[r²SCAN] RbAgF₆ [No. 148], temperature: 300: lattice thermal conductivity in its best direction at 300 K by the Boltzmann equation in r2SCAN = 1.01 W/(m K), mean lattice thermal conductivity with one isotope of each element at 300 K by the Boltzmann equation in r2SCAN = 0.79 W/(m K), share of the heat-carrying phonons' scattering that is by four-phonon collisions at 300 K by the Boltzmann equation in r2SCAN = 34 %, free path beyond which half of the heat is carried at 300 K by the Boltzmann equation in r2SCAN = 4.7 nm
[r²SCAN+rVV10] NaBP2O7 [P2/c] (remark: without LO-TO splitting): highest zone-center phonon frequency = 1311 cm-1
[DD-RSH-CAM] shcherbinaite (V₂O₅): computed band gap = 4.77 eV; vs measured: band gap = 2.24 eV (single crystal, semiconducting state)
[G0W0@r²SCAN] MoSI [No. 216], start: r²SCAN: least direct gap by G0W0 from r2SCAN = 1.72 eV, excess of the least direct gap over the band gap by G0W0 from r2SCAN = 0.06 eV
[r²SCAN] Ca₂HfTiO₆ [No. 14]: density = 5.61 g/cm³, energy above competing phases = 12 meV/atom, cohesive energy = 6.76 eV/atom
[HSE06, on the structure from r²SCAN, of the electrons alone, at long wavelengths] Sr₄SnO₆ [No. 167]: refractive index in HSE06 = 1.865, birefringence in HSE06 = 0.035
[r²SCAN, from the optical spectrum] Bi2Te [P-3m1]: plasma energy of the free electrons = 10.17 eV
[GGA-PBEsol] NaZnAsO4 [I-4]: volume = 14.4 Å³/atom
[r²SCAN] Li₃N [No. 191]: volume = 10.9 Å³/atom; vs measured: volume = 11.36 Å³/atom (diffraction)
[r²SCAN+rVV10] CuGaTe₂ [No. 112]: density = 6.00 g/cm³, energy above competing phases = -17 meV/atom, cohesive energy = 3.36 eV/atom; vs measured: CuGaTe2 (I-42d): cohesive energy = 3.239 eV per atom (heat of atomization); CuGaTe2 (chalcopyrite, I-42d): density = 5.99 g/cm³
[r²SCAN+rVV10] RbClF4 [I4/mcm]: formation energy = -1.59 eV/atom
[r²SCAN+rVV10] AuScO₂ [No. 166]: formation energy = -2.46 eV/atom
[r²SCAN] AuBe [P213]: density = 13.29 g/cm³, cohesive energy = 3.74 eV/atom, states at Fermi level = 0.268 per eV per atom
[r²SCAN] Mg₃NiPt₂Sn₃ [No. 119], wavelength: 633, thickness: 10: least plasma energy over polarisations = 5.92 eV, ratio of the second-greatest to the greatest of the three principal plasma energies = 1, reflectance at 633 nm = 73 %, plasmonic quality −ε1/ε2 at 633 nm = 1.53, lightness L* = 84, redness a* = 2
[HSE] Sr₃Zn₂In₄P₆ [No. 166]: computed least direct gap = 1.22 eV
[r²SCAN] double perovskite Ba₂MgUO₆: bulk modulus = 116 GPa